DFT results

Task: estimate the PBEsol result for Au₄Mn₂Li₃ in No. 12.
Answer: cell volume per atom 15.3 Å³/atom

Q: What does r2SCAN give for AlB2-type U₂Ti?
A: The cell volume per atom is 18.1 Å³/atom.

Q: What does r2SCAN+rVV10 give for Sr₂PdAuIn₄ in No. 38?
A: The cell volume per atom is 24.7 Å³/atom.

Task: estimate the MACE-MPA-0 (machine-learned potential) result for LuSbO₄ in No. 14.
Answer: cell volume per atom 12.4 Å³/atom

Q: What does r2SCAN give for Ta₂Nb₄As₃N₃ in No. 8?
A: The cell volume per atom is 14.1 Å³/atom.

Q: What does PBEsol give for SrCaIrGaO₆ in No. 8?
A: The cell volume per atom is 11.6 Å³/atom.

Task: estimate the BEEF-vdW result for ordered Li₃As₀.₅P₀.₅ in No. 187.
Answer: cell volume per atom 15.1 Å³/atom

Task: estimate the r2SCAN result for Ag3In2 in P-3m1.
Answer: cell volume per atom 21.1 Å³/atom

Q: What does r2SCAN give for Ti₂IrRh₅ in No. 139?
A: The cell volume per atom is 14.1 Å³/atom.

Q: What does r2SCAN give for Ba₂Mg₄GaSn₃ in No. 115?
A: The cell volume per atom is 28.4 Å³/atom.

Task: estimate the PET-MAD-S 1.6+D3(BJ) (machine-learned potential) result for ordered Cs₀.₅K₀.₅AuCl₄ in No. 5.
Answer: cell volume per atom 28.9 Å³/atom

Experiment gives unstrained GaNbO4 (C2) a volume of 12.59 Å³/atom (diffraction).
Task: estimate the PBEsol result for GaNbO₄ in No. 12 (uniaxial strain ∥ [100]: +0.75%).
Answer: cell volume per atom 12.5 Å³/atom

Q: What does PBEsol give for Ce2S2Cl5 in Cmmm?
A: The cell volume per atom is 33.6 Å³/atom.

Q: What does SevenNet-0 (machine-learned potential) give for ZrPdAgTl in No. 216?
A: The cell volume per atom is 19.4 Å³/atom.

Task: estimate the SevenNet-0 (machine-learned potential) result for VW₂ in No. 139.
Answer: cell volume per atom 15.2 Å³/atom

Q: What does SevenNet-l3i5 (machine-learned potential) give for CaRhC in No. 131 (remark: doubtful: it relaxed to a cell whose proportions differ from the given one's by over 8%)?
A: The cell volume per atom is 17.5 Å³/atom.

Task: estimate the AM05 result for AgAuNiSn in No. 156.
Answer: cell volume per atom 16.9 Å³/atom

Task: estimate the PET-OMat-S (machine-learned potential) result for Cu3Ge in P63/mmc.
Answer: cell volume per atom 12.8 Å³/atom

Q: What does SevenNet-0 (machine-learned potential) give for ScCo₂C in No. 180?
A: The cell volume per atom is 11.5 Å³/atom.

Q: What does r2SCAN give for HfTi₃C₃Si in No. 160 (uniaxial strain ∥ [0001]: +1%)?
A: The cell volume per atom is 12.4 Å³/atom.

Q: What does MACE-MPA-0 (machine-learned potential) give for Ti2VSn in Cmcm?
A: The cell volume per atom is 16.9 Å³/atom.

Q: What does PBEsol give for Sr2IrPt3In4 in P-4m2?
A: The cell volume per atom is 22.4 Å³/atom.

Q: What does HSE06 give for Cd₂HgSnTe₄ in No. 1?
A: The cell volume per atom is 34.2 Å³/atom.

Experimentally, RhHf (Pm-3m) has a volume of 16.80 Å³/atom (diffraction).
Task: estimate the TM result for RhHf in Pm-3m.
Answer: cell volume per atom 17.0 Å³/atom

Task: estimate the PET-OMat-S (machine-learned potential) result for MoCr2AlC2 in P63/mmc.
Answer: cell volume per atom 11.2 Å³/atom

Q: What does LDA give for Fe6GaTl in P4/mmm (-1.5% biaxial strain in the (001) plane)?
A: The cell volume per atom is 12.1 Å³/atom.

Task: estimate the MACE-MPA-0 (machine-learned potential) result for W4Fe in I4/m.
Answer: cell volume per atom 15.2 Å³/atom

Q: What does PBEsol give for Fe₆In₂SnPb₃ in No. 44 (external pressure of 9 GPa) (remark: not the ground state)?
A: The cell volume per atom is 16.8 Å³/atom.

Q: What does r2SCAN+D3(BJ) give for Nb₃VTe₈ in No. 187?
A: The cell volume per atom is 26.7 Å³/atom.

Task: estimate the r2SCAN result for W₂Rh₂CoAl₅ in No. 2 (C2/m ordered phase).
Answer: cell volume per atom 13.8 Å³/atom

Q: What does PBEsol give for MgHgS2 in Cm (-2% biaxial strain in the (001) plane)?
A: The cell volume per atom is 23.6 Å³/atom.

Task: estimate the r2SCAN+D3(BJ) result for AsNS₂F₆ in No. 12 (external pressure of 4 GPa).
Answer: cell volume per atom 13.2 Å³/atom